Simulation summary

crystal	symmetry	system	functional	theoretical band gap [eV]	experiment
tetragonal SrAl2Te4	P4/nbm, No. 125	-	mBJ	1.99	-
trigonal BaSr2CoSi2O8	P-3m1, No. 164	-	PBEsol+DMFT	5.07	-
tetragonal CrRh4	I4/mmm, No. 139	-	DFT-HSE06	0.00	-
LaIBr2	Cmc21	+2% uniaxial strain along [100]	LDA (VWN)	2.46	-
chalcopyrite CuInS2	-	+3% biaxial strain in the (001) plane	HSEsol	0.99	unstrained CuInS2 (chalcopyrite, I-42d): band gap = 1.53 eV (single crystal, 300 K, spectroscopic ellipsometry)
rhombohedral Zr3S2Se4	R3, No. 146	at 0.5 GPa	r2SCAN+D3(BJ)	0.73	-
orthorhombic ZrGeO4	Cmmm, No. 65	-2.25% biaxial strain in the (010) plane	DFT-HSE06	3.34	-
Ta2WO8	Cm	-	DFT-HSE06	3.20	-
monoclinic Ca2PdPtH8	C2/m, No. 12	-	DFT-HSE06	1.76	-
tetragonal YGa3Al2N6	P-4m2, No. 115	-	DFT-HSE06	2.82	-
tetragonal AuIn3Sb2Te2	P-4m2, No. 115	on the lattice of AgIn3Sb2Te2	HLE17	0.00	-
TaNbGe	Fmmm	on the lattice of TaNbSi	PBEsol+DMFT	0.00	-
beta-GaSe	P63/mmc	-1% biaxial strain in the (10-10) plane	HSE06+D3	1.95	unstrained GaSe (hexagonal, P63/mmc): band gap = 2.04 eV
tetragonal Ba2PtH4	I4/mmm, No. 139	-	DFT-PBEsol	1.67	-
TlNaCdO2	C2/m	-	rev-vdW-DF2	0.92	-
RbClF	I4/mmm	-	B1WC	4.69	-